Al8OsW11O48 (#1) | r²SCAN0 | cell volume per atom: 15.0 Å³/atom
Ac3Os4Ge13 (#119) | r²SCAN | cell volume per atom: 20.4 Å³/atom
Sr2Pd2In (C2/c) | r²SCAN+rVV10 | cell volume per atom: 25.2 Å³/atom [measured: volume 25.54 Å³/atom (diffraction)]
CdSnAs2 (Pbam) | r²SCAN+rVV10 | cell volume per atom: 28.6 Å³/atom
magnesium telluride (MgTe) (#136) | r²SCAN | cell volume per atom: 35.2 Å³/atom [measured: MgTe (P63mc): volume 32.42 Å³/atom (diffraction)]
WReB4 (#51) | r²SCAN | cell volume per atom: 9.3 Å³/atom
KVN2 (#15) | r²SCAN+rVV10 | cell volume per atom: 18.5 Å³/atom
ScPt5Ge (#123) | LDA | cell volume per atom: 15.5 Å³/atom
Mg4PoSe3 (R3m) | r²SCAN+rVV10 | cell volume per atom: 28.4 Å³/atom
BaYSnP3 (Cmcm) | r²SCAN | cell volume per atom: 27.3 Å³/atom
CeIn4Al3(BO3)8 (R-3) | HSE | cell volume per atom: 9.8 Å³/atom
Tl3ScIn2Se6 (#12) | r²SCAN+rVV10 | cell volume per atom: 26.4 Å³/atom
MgNi5Ge3 (#193) | r²SCAN | cell volume per atom: 12.4 Å³/atom
Re3As7 (Im-3m), no spin | r²SCAN+rVV10 | cell volume per atom: 16.9 Å³/atom [measured: Re3As7 (Im-3m): volume 16.55 Å³/atom (diffraction)]
MoO3 (P213) | r²SCAN | cell volume per atom: 17.2 Å³/atom [measured: MoO3 (Pnma): volume 12.68 Å³/atom (293 K, diffraction)]
Fe6Ni16Si7 (Fm-3m) | r²SCAN | cell volume per atom: 11.3 Å³/atom
Na3GaP2 (#72) | r²SCAN | cell volume per atom: 22.6 Å³/atom
Ag2Cd3Br8 (#166) | r²SCAN+rVV10 | cell volume per atom: 28.2 Å³/atom
ZrPt5Al (#123) | GGA-PBEsol | cell volume per atom: 16.0 Å³/atom
Li2CaMgGa2N4 (Pc) | HSEsol | cell volume per atom: 10.7 Å³/atom
LiAlSi2As4 (Pna21) | r²SCAN | cell volume per atom: 21.8 Å³/atom
Ca4N2Se (Fd-3m) | r²SCAN+rVV10 | cell volume per atom: 22.2 Å³/atom
Sc6SbSe4 (Cmcm) | r²SCAN | cell volume per atom: 21.4 Å³/atom
VW4Ge2Si (I4/mcm) | GGA-PBEsol | cell volume per atom: 14.2 Å³/atom
Tl2GeO3 (#36) | HSE | cell volume per atom: 20.5 Å³/atom
Tl2Mg12Cd4InAlSe18 (#6) | r²SCAN | cell volume per atom: 27.3 Å³/atom
B2 zirconium cobalt (#221), no spin | r²SCAN | cell volume per atom: 15.8 Å³/atom [measured: ZrCo (Pm-3m): volume 16.29 Å³/atom (diffraction)]
K2ZnZrSe3S (#6) | r²SCAN+rVV10 | cell volume per atom: 25.3 Å³/atom
La2Mo2O9 (P-1) | r²SCAN+U | cell volume per atom: 13.5 Å³/atom
TaNbO4F2 (#59) | r²SCAN+rVV10 | cell volume per atom: 14.9 Å³/atom
aragonite (calcium carbonate) | r²SCAN | cell volume per atom: 11.2 Å³/atom [measured: volume 11.35 Å³/atom (diffraction)]
Hf6Cd4Tl2N3 (P3m1) | r²SCAN | cell volume per atom: 18.1 Å³/atom